Calculated properties

Y-Ag compound Y5Ag (P4/mmm) | HSE | atomic volume 31 A^3/atom
zirconium boride ZrB12 (Fm-3m), (0 0 1) slab, 3.7 Å film | sX-LDA | D(E) averaged from about 0.2 eV below to about 0.2 eV above E_F 0.413 states/eV per atom
Hf2NbS3Te3 (P3m1), Sb replacing Te (Sb(Te)) (site 2 of 3), 1 in 12 | LDA | D(E) averaged from about 0.4 eV below to about 0.4 eV above E_F 0.460 states/eV per atom
Sr5N2Se2 (C2/m) | r²SCAN | hole effective mass (harmonic mean over directions) 1.688 mₑ | isotropic shear modulus μ (Hill approximation) 23.12 GPa | Hill Young's modulus E_H 59.75 GPa | ν_VRH 0.292 | longitudinal sound speed in the polycrystalline material 4.264 km/s | transverse acoustic velocity v_T in polycrystalline form 2.310 km/s
La4Zn2O (I4/mmm), (001) surface, 7.3 Å film | GAM | D(E) averaged from about 0.2 eV below to about 0.2 eV above E_F 1.677 states/eV per atom
Nb-Pt-Zn compound NbPt12Zn3 (P4/mmm), neutral Zn vacancy (V(Zn)) (site 2 of 2), 32-atom cell, from the pure elements | r²SCAN | energy of formation 2.2 eV
ordered Cd0.25Zn0.75Se (R3m), neutral Zn-on-Cd antisite defect (Zn(Cd)), 32-atom cell | HSE | theoretical width of the largest electronic gap close to E_F 1.994 eV | theoretical E_LUMO − E_HOMO 1.994 eV [experiment: Cd0.25Zn0.75Se (alloy, F-43m): band gap 2.46 eV (film, 15 K, photoluminescence)]
ZrCu2Zn (Fm-3m), (110) surface, 6.5 Å film | r²SCAN | D(E) averaged from about 0.2 eV below to about 0.2 eV above E_F 0.649 states/eV per atom
CsPO3 (Pnma), neutral Cs vacancy, 40-atom cell | r²SCAN+D3(BJ) (remark: doubtful: the cell isn't fully relaxed) | M_tot per cell 1 μ_B | highest spin magnetic moment among all atomic sites 0.080 μ_B
ordered Rb2Se0.5Te0.5 (R-3m), neutral Se-on-Te antisite defect (Se(Te)), 24-atom cell | GGA-PBEsol | theoretical width of the largest electronic gap close to E_F 1.749 eV | theoretical E_LUMO − E_HOMO 1.749 eV
calcium iridium boride CaIrB (C2/m), (1 1 0) slab, 10.9 Å film | HISS | D(E) averaged from about 0.2 eV below to about 0.2 eV above E_F 0.196 states/eV per atom
IrSnSe (P21/c) | N12-SX | theoretical band gap E_g 1.0 eV
aluminum hafnium zirconium carbide Al4HfZr2C6 (R3m), Cd replacing Al (Cd(Al)) (site 2 of 4), 1 in 16 | GGA-PBEsol | energy of substitution 3.2 eV
quadruple perovskite YMn3Al4O12 | mBJ (remark: not the ground state) | highest spin magnetic moment among all atomic sites 3.634 μ_B
magnesium cadmium mercury sulfide Mg2Cd2HgS5 (Cm), (0 1 0) slab, 8.2 Å film | rSCAN | ionization potential 6.4 eV
calcium magnesium copper phosphide CaMgCu2P2 (P-3m1), (11-20) slab, 3.9 Å film | r²SCAN | ⟨d_NN⟩ 2.456 Å | film thickness t from the outermost nuclear positions 2.677 Å | shortest interatomic distance d_min 2.330 Å
SnSi8C (Cm), neutral Si vacancy (V(Si)) (site 1 of 8), 30-atom cell | GFN1-xTB (tight binding) | D(E) averaged from about 0.4 eV below to about 0.4 eV above E_F 0.385 states/eV per atom
Cd5ZnSe5Te (Pmm2), Sb replacing Cd (Sb(Cd)) (site 5 of 5), 1 in 10 | GGA-PBEsol | energy of substitution 2.4 eV
tantalum niobium nitride Ta2NbN3 (P63/mmc), Sb replacing Ta (Sb(Ta)), 1 in 16 | GGA-PBEsol | D(E) averaged from about 0.4 eV below to about 0.4 eV above E_F 0.283 states/eV per atom
Co-Sn compound CoSn4 (Ccce), (0 1 0) slab, 11.5 Å film | r²SCAN (remark: doubtful: this method may have relaxed the cell to another structure than the given one) | D(E) averaged from about 0.2 eV below to about 0.2 eV above E_F 0.559 states/eV per atom
yttrium aluminum nitride Y3AlN (Cmcm), (1 1 0) slab, 13.6 Å film | HSE | D(E) averaged from about 0.4 eV below to about 0.4 eV above E_F 0.546 states/eV per atom
La2Cu2Ga (Immm) | GGA-PBEsol | E_f -0.3 eV atom⁻¹
CmPt2 (Fd-3m) | LDA | D(E) averaged from about 0.4 eV below to about 0.4 eV above E_F 0.637 states/eV per atom | spin polarization ratio near the Fermi energy -19.84 % | highest spin magnetic moment among all atomic sites 6.635 μ_B
Nb-Co-Al compound NbCo3Al2 (P4/mmm) | MACE-MPA-0 (machine-learned potential) | lowest zone-centre optic mode frequency (negative when imaginary) 115.3 cm⁻¹